First-principles data

Task: estimate the HSE result for AlAgCs2F6 (space group Fm-3m).
Answer: computed band-gap energy 5.6 eV

Q: What does rev-vdW-DF2 give for GaBAsSb (space group R3m) (in the InBAsSb lattice)?
A: The computed band-gap energy is 0.0 eV.

Q: What does PBEsol0 give for Cd4S3Se (space group Pmm2) (+1.6% biaxial strain in the (001) plane)?
A: The computed band-gap energy is 2.2 eV.

Task: estimate the HSE06@PBE result for Sn2S3Se (space group Imm2) (+0.75% isotropic strain within the (001) plane).
Answer: computed band-gap energy 1.5 eV

Task: estimate the HSE06@PBE result for GeSi2O6 (space group C2) (-2% strain applied along the [001] axis).
Answer: computed band-gap energy 6.5 eV

Q: What does PBE0 give for ZnHgO2 (space group P3m1) (remark: doubtful: the run may have ended in a false, metastable or unconverged electronic or spin state)?
A: The computed band-gap energy is 0.5 eV.

Q: What does r²SCAN give for Sn2TeS (space group P4/mmm)?
A: The computed band-gap energy is 0.0 eV.

Q: What does PBEsol+D3(BJ) give for trilithium nitride (space group P6/mmm) (under uniaxial strain of +1% in the [0001] direction, other dimensions fixed)?
A: The computed band-gap energy is 1.0 eV.
Experiment gives unstrained Li3N (hexagonal alpha-Li3N, P6/mmm) a band gap of 2.18 eV (single crystal, optical measurement).

Q: What does HSE06@PBE give for Al3In2P5 (space group Imm2) (-1% isotropic strain within the (100) plane)?
A: The computed band-gap energy is 1.9 eV.

Q: What does GGA-PBEsol give for FeCrN2 (space group P-4m2) (in the VFeN2 lattice)?
A: The computed band-gap energy is 0.0 eV.

Task: estimate the GGA-PBE result for Pd2MnSb (space group P4/mmm) (magnetic moments reversed on every other (001) plane).
Answer: computed band-gap energy 0.0 eV

Task: estimate the PBE0 result for ScPb2NbO6 (space group Amm2) (+2% biaxial strain in the (001) plane, other dimensions held).
Answer: computed band-gap energy 4.6 eV
As measured, unstrained ScPb2NbO6 (alloy, Pm-3m) has a band gap of 3.2 eV (optical absorption edge).

Q: What does GGA-PBEsol give for VTiZrN (space group P-6m2) (-1% isotropic strain within the (0001) plane)?
A: The computed band-gap energy is 0.0 eV.

Task: estimate the GGA-PBE result for Ge3SSeTe (space group Cm) (+2.4% strain applied along the [001] axis).
Answer: computed band-gap energy 0.2 eV

Q: What does PBE+D3(BJ) give for ZnCd2Te3 (space group P3m1) (ordered, space group P3m1, 33% unlike pairs)?
A: The computed band-gap energy is 0.6 eV.

Q: What does WC give for PbSnTe2 (space group Pmma) (+1% biaxial strain in the (001) plane, other dimensions held)?
A: The computed band-gap energy is 0.0 eV.

Task: estimate the GGA-PBEsol result for Hf2InKO6 (space group I-42m) (pressure: 4 GPa).
Answer: computed band-gap energy 1.6 eV

Q: What does WC give for rock-salt zinc(II) oxide (space group Fm-3m) (-1% strain applied along the [110] axis)?
A: The computed band-gap energy is 0.8 eV.
When unstrained ZnO (hexagonal) is measured, the band gap is 3.2 eV (300 K, direct).

Q: What does PBEsol0 give for Al2NP (space group R3m)?
A: The computed band-gap energy is 0.8 eV.

Q: What does vdW-DF-cx give for Sb2SeTe2 (space group R3m) (+1% strain applied along the [11-20] axis) (remark: doubtful)?
A: The computed band-gap energy is 0.2 eV.
In the lab, unstrained Sb2SeTe2 (R-3m) shows a band gap of 0.34 eV (296 K, optical transmission).

Task: estimate the PBE0 result for Ga2AlIn3N6 (space group P31m).
Answer: computed band-gap energy 2.5 eV

Q: What does HSE06@PBE give for Ca3AsPO8 (space group R3m) (+2% uniaxial strain along [11-20])?
A: The computed band-gap energy is 6.3 eV.

Q: What does HSE give for Ge3Si2 (space group R3m) (ε_biax = +3% in the (100) plane, all other strains zero) (remark: doubtful: the step to a band edge, which was taken from another method's bands, may not hold here)?
A: The computed band-gap energy is 0.6 eV.
When Si0.4Ge0.6 (alloy, amorphous) is measured, the optical gap is 1.41 eV (film, hydrogenated alloy).

Q: What does r²SCAN give for Ge3Si5C4 (space group Pm) (+2.4% isotropic strain within the (100) plane)?
A: The computed band-gap energy is 0.0 eV.

Task: estimate the GW (G0W0 from PBE) result for Mo4Se3Te5 (space group Pm).
Answer: computed band-gap energy 0.9 eV

Task: estimate the GGA-PBEsol result for a sheet of Ni2PClBr2 (-1.5% uniaxial strain in its plane, at right angles to a shortest lattice vector).
Answer: computed band-gap energy 0.0 eV

Q: What does GW (G0W0 from PBEsol) give for zirconium titanate (space group Cmmm) (-1.6% isotropic strain within the (100) plane)?
A: The computed band-gap energy is 3.6 eV.
Experimentally, unstrained ZrTiO4 (alloy, Pbcn) has a band gap of 3.65 eV (diffuse reflectance at room temperature).

Task: estimate the r²SCAN result for TaNbCN (space group P3m1) (+1.2% uniaxial strain along [0001]).
Answer: computed band-gap energy 0.0 eV

Task: estimate the optB88-vdW result for Hg6ZnSeTe6 (space group R3m) (-1% uniaxial strain along [0001]).
Answer: computed band-gap energy 0.0 eV

Q: What does LAK give for A-type lutetium(III) oxide (-0.75% isotropic strain within the (0001) plane)?
A: The computed band-gap energy is 4.5 eV.
When unstrained Lu2O3 (cubic, Ia-3) is measured, the band gap is 5.8 eV.

Q: What does GGA-PBE give for CaCl2-type platinum(IV) oxide (+1.2% isotropic strain within the (001) plane)?
A: The computed band-gap energy is 0.5 eV.
Measurements on PtO2 (P-3m1) find a band gap of 1.3 eV (film, optical).

Q: What does PBE0 give for nevskite (BiSe) (space group P-3m1)?
A: The computed band-gap energy is 0.8 eV.